Crystal  Space group  System  observed  Functional  Remark  Mean atomic volume [Å^3/atom]
In6S5Te  #8  -  -  HSE06+D3(BJ)  -  27.0
CsGeSb  #156  -  -  vdW-DF3-opt2  -  35.4
L12 CrNi3  Pm-3m  +1% uniaxial strain along [001]  -  AM05  -  10.7
AlCNSi  #156  -  -  PET-OMAD-S (machine-learned potential)  -  10.4
Hf2O9PbSr3  #164  -  -  PBEsol0  -  13.9
ClI5IrP3Rh2  #8  -  -  vdW-DF2  -  28.2
Nb2S5  #11  -  -  r2SCAN+D3(BJ)  -  23.1
Ge3O8Ti  #10  -  -  LDA  -  9.5
La6SSb3Se2  #12  -  -  HSE03  -  31.2
WC-type hafnium monosulfide  -  under biaxial strain of +2.4% in the (11-20) plane  -  PET-MAD-S 1.6 (machine-learned potential)  -  17.6
YZn3  #221  -  YZn3 (Pnma): volume = 18.62 Å³/atom (diffraction)  rev-vdW-DF2  -  19.0
ZnInNO  Pmc21  -  -  PET-MAD-S 1.6 (machine-learned potential)  -  13.8
AsHfMgP  #10  -  -  HSE06  -  19.6
BaCdSb2Sr  #8  -  -  SevenNet-0 (machine-learned potential)  doubtful: it relaxed to a cell whose proportions differ from the given one's by over 8%  37.5
As2B5N3  #44  -  -  PET-OMAD-S (machine-learned potential)  -  8.5
Fe2Ti3Zn  #123  under 5 GPa  -  HSEsol  -  12.8
CsK3O6Pb4  #146  -  -  r2SCAN+rVV10  -  22.3
Ru2Sc3Si  #123  -  -  optPBE-vdW  -  17.0
BiMg4Sb3Sr2  #38  -  -  PBEsol  -  29.0
Ta2O5 (tantalum pentoxide)  #65  under biaxial strain of +2.4% in the (100) plane  unstrained Ta2O5 (Pmmm): volume = 12.73 Å³/atom (diffraction)  HSE06  -  14.2
Ac2Lu2Te3S3  Cm  -  -  PET-MAD-S 1.6 (machine-learned potential)  -  29.6
AlGa3P2Sb2  #156  under uniaxial strain of -1% in the [11-20] direction  -  PET-OMat-S (machine-learned potential)  -  25.3
MgRuO4  Pnc2  +0.8% biaxial strain in the (001) plane  -  r2SCAN  -  10.6
SbSc2Te  #123  -  -  LDA  -  23.7